compound  space group  case  theory  remark  result  lab value
PbSi4C3Ge2  P3m1  -  DFT (LDA)  doubtful  N(E) within ~0.2 eV of EF 0.203 states/eV per atom  -
L10 iron platinum  P4/mmm  +0.5% equibiaxial strain in (001)  SCAN  -  magnetization M 1.76 μB per atom  unstrained FePt (P4/mmm): net moment 1.7 μB/atom
rock-salt scandium mononitride  -  (001) biaxial strain, ε∥ = +2%, ε⊥ = 0  DFT-PBE  -  mean nearest-neighbor separation 2.259 Å; min. N–1NN distance 2.259 Å; largest N–ligand distance in the first coordination shell 2.304 Å  -
hafnium monosilicide  Cmmm  using the TiSi cell parameters  DFT-r2SCAN  -  theoretical energy band gap 0.00 eV  -
tantalum phosphide  I4_1md  -  DFT-r2SCAN  -  lattice constant a 3.323 Å; lattice parameter c 11.41 Å; theoretical density 11.17 g cm⁻³; mean nearest-neighbor separation 2.526 Å; min. Ta–1NN distance 2.526 Å; largest Ta–ligand distance in the first coordination shell 2.535 Å  a = 3.32, c = 11.34 Å (body-centred tetragonal, non-centrosymmetric, single crystal, 300 K, x-ray diffraction), density 11.1 g/cm³
zinc-blende SiGe  F-43m  -  DFT-PBEsol  -  relative energy E_rel (reference: Cc structure) 4.85 meV atom⁻¹  -
Sn3Sb5  P4mm  -  DFT-PBE  -  theoretical energy band gap 0.00 eV  -
Al3InN4  P3m1  -  GW (G₀W₀@PBE)  -  theoretical energy band gap 2.59 eV  -
Ti2NbHfO8  P422  -  revTPSS  doubtful: it includes the strain energy of another functional's geometry  formation energy per atom -2.90 eV/atom  -
Mo3WSe8  Pmm2  -  DFT-PBE  -  theoretical lowest direct band-gap energy E_dir 1.057 eV  -
manganese metastannate  R3c  -2% equibiaxial strain in (0001)  SevenNet-l3i5 (machine-learned potential)  -  V/N 12.1 Å³ per atom  unstrained MnSnO3 (R-3): volume 12.02 Å³/atom (diffraction)
MoTe4Br  P-1  at 1 GPa  PBE+D3(BJ)  -  V/N 28.0 Å³ per atom  -
lithium hexahydroaluminate  R-3  uniaxial strain ∥ [0001]: +3%  AM05  -  theoretical energy band gap 3.24 eV  -
Ni7IrSi8  Cm  -  DFT-PBEsol  -  V/N 12.2 Å³ per atom  -
HfSi5N8  F-43m  -  PET-OMAD-S (machine-learned potential)  -  Hill-averaged shear modulus GH 131.0 GPa; VRH-averaged elastic modulus E 340.6 GPa; single-crystal elastic constant C11 384.1 GPa; single-crystal elastic constant C12 234.2 GPa; single-crystal elastic constant C44 190.3 GPa  -
tetragonal dimolybdenum nitride  -  uniaxial strain ∥ [001]: +1%  DFT (LDA)  -  N(E) within ~0.2 eV of EF 0.662 states/eV per atom; elastic strain energy 1.074 meV atom⁻¹; longitudinal stress in uniaxial tension (+) or compression (−) 3.208 GPa  -
AlSc3YN5  Cm  -0.5% equibiaxial strain in (010)  PET-OMat-S+D3(BJ) (machine-learned potential)  -  V/N 11.3 Å³ per atom  -
Li2BiAsSnS6  P3  -  DFT (LDA)  -  formation energy per atom -0.65 eV/atom  -
NbGaS4  P-6m2  -  PBE+D3(BJ)  -  theoretical energy band gap 0.00 eV  -
AlB2-type HfB2  P6/mmm  +2.4% biaxial strain in the (0001) plane, other dimensions held  PW91  -  N(E) within ~0.2 eV of EF 0.112 states/eV per atom; elastic strain energy 21.46 meV atom⁻¹; average in-plane stress (tensile positive) 14.33 GPa  -
CdCu2SiSe4  I-4  -  PET-OMAD-S (machine-learned potential)  -  single-crystal elastic constant C44 33.52 GPa  -
PbAlBa  P-6m2  -  DFT-PBEsol  -  N(E) within ~0.2 eV of EF 0.544 states/eV per atom; average electron speed at the Fermi level 5.353 10⁵ m/s; Hill-averaged shear modulus GH 24.13 GPa; VRH-averaged elastic modulus E 58.93 GPa; single-crystal elastic constant C11 74.83 GPa; single-crystal elastic constant C12 28.33 GPa  -
Co4Ti3Zr  P4/mmm  -  DFT-PBE  -  formation energy per atom -0.35 eV/atom  -
α-silver difluoride  Pbca  +3% equibiaxial strain in (001)  optB88-vdW  -  V/N 14.3 Å³ per atom  unstrained AgF2 (Pbca): volume 13.80 Å³/atom (diffraction)
SnRbF3  Pm-3m  -  SevenNet-l3i5 (machine-learned potential)  -  formation energy per atom -2.49 eV/atom  -
Be2K2AsP  P-6m2  -  HSE06@PBE  -  theoretical energy band gap 1.61 eV  -
CuMnO2  P-1  -  DFT-PBEsol  doubtful  mh* (harmonic average over directions) 2.398 mₑ  -
cubic TiSnO3  -  -  DFT (LDA)  -  lowest zone-centre optic mode frequency (negative when imaginary) -185.1 cm-1  -
MgCaO2  R-3m  +2% biaxial strain in the (11-20) plane  WC  -  me* 0.36 mₑ  -
ScGaAl2O6  R3  -  DFT-PBEsol  -  V/N 9.5 Å³ per atom  -
Cd2ZnSe3  P3m1  -  DFT-PBEsol  -  lattice constant a 4.186 Å; lattice parameter c 20.75 Å; theoretical density 5.558 g cm⁻³; mean nearest-neighbor separation 2.539 Å  -
aurous sulfide  Pn-3m  at 3 GPa  AM05  -  V/N 23.2 Å³ per atom  Au2S (Pn-3m) at ambient pressure: volume 21.09 Å³/atom (diffraction)